DFT results

* CuAu₃Cl₄ (space group I4̄2m, no. 121): DFT-PBEsol calculated E_g 0.00 eV
* GaPtV (space group F4̄3m, no. 216), with the lattice vectors of NbPtGa: DFT-HSE06 calculated E_g 1.21 eV
* ordered ZnTe₀.₂Se₀.₈ (space group Immm, no. 71): DFT-HSE06 calculated E_g 0.00 eV
* In₂SiGeO₇ (space group P2₁, no. 4): r²SCAN+D3(BJ) calculated E_g 3.15 eV
* RuCoYP₂ (space group F222, no. 22): DFT-r2SCAN calculated E_g 0.00 eV
* ordered Hg₀.₅Zn₀.₅Te (space group I4̄2d, no. 122), under 1.5 GPa pressure: DFT-HSE06 calculated E_g 1.08 eV
* ordered Ga₀.₅In₀.₅P (space group C2/m, no. 12): DSH calculated E_g 1.12 eV [experiment: Ga0.5In0.5P (alloy, F-43m): band gap 1.9 eV (295 K)]
* WO₃ (space group Pbcm, no. 57), +0.75% strain applied along the [100] axis: HISS+SOC calculated E_g 3.18 eV [experiment: unstrained WO3 (P21/c): band gap 2.72 eV]
* SnSi₅ (space group P3m1, no. 156), biaxially strained by +3% in the (0001) plane, cell otherwise fixed: DFT-r2SCAN calculated E_g 0.42 eV
* OsCs₂O₂F₄ (space group C2/m, no. 12), -1.2% strain applied along the [001] axis: DD-r²SCANH calculated E_g 5.59 eV
* SnPbSSe (space group R3m, no. 160): PBE0-1/3 calculated E_g 1.04 eV
* r-BN (space group R3m, no. 160), +3% [112̄0] uniaxial strain, lateral dimensions fixed: DFT-HSE06 calculated E_g 5.20 eV [experiment: unstrained BN (3-layer polytype, R3m): optical gap 5.95 eV (8 K, micro-photoluminescence)]
* In₂Ba₃O₆ (space group I4/mmm, no. 139), biaxially strained by +2% in the (110) plane, cell otherwise fixed: DFT-HSE06 calculated E_g 2.00 eV [experiment: unstrained In2Ba3O6 (tetragonal, I4/mmm): band gap 2.8 eV (powder)]
* AlGaSc₂N₄ (space group P4/mmm, no. 123), +2.4% biaxial strain parallel to (001): WC calculated E_g 0.33 eV
* Ag₂MgSiSe₄ (space group I4̄, no. 82), with the lattice vectors of MgAg₂SiS₄: DFT-PBEsol calculated E_g 1.56 eV
* Lu₂MgSiO₆ (space group R3̄, no. 148): RS-DDH calculated E_g 7.78 eV
* GaPtTiSc (space group P4mm, no. 99): HSE12 calculated E_g 0.00 eV
* pyrite-type MgO₂: DFT-r2SCAN calculated E_g 4.69 eV [experiment: MgO2 (Pa-3): optical gap 4.41 eV (nanostructure, UV-Vis absorption)]
* Al5P4As (space group I-4), at 0.5 GPa: RS-DDH calculated E_g 2.20 eV
* PtZr₃Se₈ (space group P3̄m1, no. 164), under 6 GPa pressure: r²SCAN+D3(BJ) calculated E_g 0.00 eV
* Sr3BiBr3 (space group Pm-3m): TASK calculated E_g 2.87 eV
* AsSI (space group C2/m, no. 12): vdW-DF3-opt2 calculated E_g 1.18 eV
* ReOs (space group Pmma): SG4 calculated E_g 0.00 eV
* CaMg2Bi2 (space group P-3m1), -0.75% biaxial strain in the (0001) plane: SCAN0 calculated E_g 1.85 eV
* RbLaIn2Cl6 (space group R3), +1.6% biaxial strain in the (10-10) plane, other dimensions held: DFT-HSE06 calculated E_g 4.50 eV
* ordered InSe₀.₇₅S₀.₂₅ (space group R3m, no. 160), under 0.5 GPa pressure: HSE06+D3(BJ) calculated E_g 1.26 eV
* MgAuCsTe₂ (space group Cmme, no. 67), -3% biaxial strain parallel to (010): DFT-HSE06 calculated E_g 2.87 eV
* Hg₂CdMgTe₄ (space group Cm, no. 8): MGGAC calculated E_g 1.25 eV
* Al₂Cs₂P₂S (space group C2/m, no. 12), +1% biaxial strain parallel to (001): HSE12s+SOC calculated E_g 2.57 eV
* AlBN₂ (space group Pmc2₁, no. 26), -3.6% biaxial strain parallel to (100): RS-DDH calculated E_g 6.25 eV
* CsH₂N (space group P1, no. 1): HISS+SOC calculated E_g 3.74 eV
* monoclinic Y₂O₃ (space group C2/m, no. 12), +0.75% strain applied along the [100] axis: DFT-PBEsol calculated E_g 3.99 eV [experiment: unstrained Y2O3 (cubic, Ia-3): band gap 5.6 eV]